First-principles data

1. wurtzite AlN (P63mc), +1% biaxial strain in the (0001) plane: PBEsol lattice parameter along the a axis 3.152 Å, cell length c 4.964 Å, crystal density 3.187 g/cm3, average nearest-neighbor distance ⟨d_NN⟩ 1.907 Å, minimum distance from N to its nearest neighbors 1.907 Å, longest N bond length in the first coordination shell 1.911 Å; vs observed: unstrained AlN (P63mc): density = 3.3 g/cm³ (ceramic, AlN > 97%); unstrained AlN (wurtzite, P63mc): a = 3.11, c = 4.98 Å (300 K)
2. geikielite (MgTiO3), external pressure of 7.5 GPa: PBEsol lattice parameter along the a axis 4.996 Å, cell length c 13.60 Å, crystal density 4.072 g/cm3, average nearest-neighbor distance ⟨d_NN⟩ 1.884 Å, minimum distance from Ti to its nearest neighbors 1.853 Å, longest Ti bond length in the first coordination shell 2.070 Å; vs observed: MgTiO3 (geikielite, R-3) at ambient pressure: density = 3.895 g/cm³ (299 K, X-ray cell volume); MgTiO3 (ilmenite, R-3) at ambient pressure: a = 5.054, c = 13.898 Å (ceramic, hexagonal setting, X-ray diffraction)
3. tetragonal Ga2AlN3 (I-4m2, no. 119), (001)-plane biaxial strain: -1%: PBEsol lattice parameter along the a axis 3.124 Å, cell length c 13.49 Å, crystal density 5.255 g/cm3, average nearest-neighbor distance ⟨d_NN⟩ 1.916 Å, minimum distance from Al to its nearest neighbors 1.893 Å, longest Al bond length in the first coordination shell 1.893 Å
4. tetragonal ZrPd2 (I4/mmm, no. 139): PBEsol lattice parameter along the a axis 3.416 Å, cell length c 8.612 Å, crystal density 10.05 g/cm3, average nearest-neighbor distance ⟨d_NN⟩ 2.793 Å; vs observed: a = 3.426, c = 8.644 Å (MoSi2 type)